Formula, Space group, Case, measured, Theory, Remark, Top optical phonon [cm⁻¹]
trigonal BaSr2Hf3O9, #164, -, -, SevenNet-0 (machine-learned potential), without LO-TO splitting, 795
trigonal In2CO, #156, -, -, PBE, without LO-TO splitting, 510
tetragonal ordered Rb0.5K0.5NbO3, #123, -, -, SevenNet-l3i5 (machine-learned potential), without LO-TO splitting, 774
cubic carbon (C), #227, -1% uniaxial strain along [001], "unstrained C (diamond, Fd-3m): highest zone-centre phonon 1332 cm⁻¹ (single crystal, Raman)", LCBOP (force field), without LO-TO splitting, 1199
L12 Mg3In, #221, -, -, AM05, without LO-TO splitting, 246
trigonal SrAl2Si2, #164, "+2% uniaxial strain along [0001], other dimensions held", -, CHGNet 0.3.0 (machine-learned potential), without LO-TO splitting, 203
ferroelectric lithium metatantalate, -, -1.2% biaxial strain in the (0001) plane, -, PBE, without LO-TO splitting, 891
orthorhombic Ta2As3, #62, -, -, PET-OMAD-S (machine-learned potential), without LO-TO splitting, 266
α-trilithium nitride, -, +0.5% biaxial strain in the (0001) plane, -, PBEsol, without LO-TO splitting, 689
ScInN2, R-3m, "+3% biaxial strain in the (10-10) plane, other dimensions held", -, PET-OMAD-S+D3(BJ) (machine-learned potential), without LO-TO splitting, 549
cubic Tl2OsBr6, #225, -, -, MACE-MPA-0 (machine-learned potential), without LO-TO splitting, 205
YbH2, Pnma, +1% uniaxial strain along [100], -, PBEsol, without LO-TO splitting, 1231
B2 CoTi, -, -, -, EAM (force field), without LO-TO splitting, 269
rhombohedral diindium trisulfide (In2S3), #166, +0.75% biaxial strain in the (0001) plane, "unstrained In2S3 (tetragonal defect spinel, I41/amd): highest zone-centre phonon 367 cm⁻¹ (Raman scattering)", PET-OMat-S+D3(BJ) (machine-learned potential), without LO-TO splitting, 285
tetragonal VAl, #123, -, -, PBE, without LO-TO splitting, 323
MoSSe, -, two-dimensional structure, -, PBE, without LO-TO splitting, 372